- Ni2IrPt2Cu9Ga2 [P2/m, No. 10]: r2SCAN+rVV10 mean atomic volume 12.2 Å3/atom
- La2Ti2Si2O11 [P21/c, No. 14]: DFT (r2SCAN) volumetric mass density 4.69 g cm⁻³, energy above the lowest-energy combination of other phases 53 meV per atom, cohesion energy 6.78 eV per atom
- Ba5SrMg2Si4O16 [P2/c, No. 13]: PBE0 volumetric mass density 5.01 g cm⁻³
- Hf2SnO5 [P21/c, No. 14]: DFT (r2SCAN) volumetric mass density 8.78 g cm⁻³, energy above the lowest-energy combination of other phases 26 meV per atom, cohesion energy 6.95 eV per atom
- Nb5Tc4Ir [P4/mmm]: DFT (r2SCAN) bulk elastic modulus 254 GPa
- Ba2ThTa2N6(001) slab [I4/mmm, No. 139]: DFT (r2SCAN) ionization potential (IP) 2.25 eV
- tristrontium magnesium disilicate(310) slab [C2/c, No. 15]: DFT (r2SCAN) ionization potential (IP) 6.03 eV
- Sm4Ru7Ge6 [Im-3m, No. 229], elements: metals: DFT (r2SCAN) formation energy of the most stable exchange antisite pair 1.43 eV
- InZr3N2 [P63/mmc, No. 194]: DFT (r2SCAN) rigidity modulus 103 GPa, elastic modulus (E) 258 GPa
- BeB4ON4 [R3m]: HSEsol formation energy from the elements -1.65 eV per atom
- silicon carbide [Pnnm, No. 58]: HSEsol formation energy from the elements -0.27 eV per atom; vs measured: SiC (phase not stated): formation enthalpy = -65.3 kJ/mol (298 K, marked uncertain)
- HfRh [Pmma, No. 51]: DFT (r2SCAN) formation energy from the elements -0.88 eV per atom; vs measured: HfRh (Pm-3m): formation enthalpy = -192 kJ/mol (give or take 0.023)
- CsSiTe2 [I-42m]: DFT (r2SCAN) mean atomic volume 54.1 Å3/atom
- MoBO3 [R-3c], (01-12) surface: r2SCAN+U specific surface energy 1.58 J/m²
- Na20Ag3InGe8Se28 [P1, No. 1]: HSEsol net spin moment 0.00 μ_B/atom
- Ta11TcGe24 [Pmmm, No. 47]: DFT (r2SCAN) bulk elastic modulus 164 GPa
- CeThO4 [I41/amd]: DFT (r2SCAN) net spin moment 0.00 μ_B/atom
- MgNi8Pt19Ag8 [P-3m1, No. 164]: DFT (r2SCAN) formation energy from the elements -0.14 eV per atom
- KSnSbO3 [P213, No. 198]: HSE06 with spin-orbit coupling computed bandgap 2.48 eV
- Ac2Sn2O7 [Fd-3m]: DFT (r2SCAN) volumetric mass density 8.18 g cm⁻³, energy above the lowest-energy combination of other phases -105 meV per atom, cohesion energy 5.80 eV per atom
- Li2ZrO3 [C2/c]: DFT (r2SCAN) volumetric mass density 4.11 g cm⁻³, energy above the lowest-energy combination of other phases 34 meV per atom, cohesion energy 5.82 eV per atom; vs measured: Li2ZrO3 (Cc): density = 4.09 g/cm³ (directly measured, not X-ray density)
- orthorhombic perovskite sodium magnesium hydride: DFT (r2SCAN) mean atomic volume 11.0 Å3/atom; vs measured: volume = 11.39 Å³/atom (diffraction)
- half-Heusler MgNiSb [F-43m], (110) surface: DFT (r2SCAN) r²SCAN adsorption energy E_ads of molecularly adsorbed H2 -0.39 eV
- AgAlSeS [P1, No. 1]: r2SCAN+rVV10 mean atomic volume 22.6 Å3/atom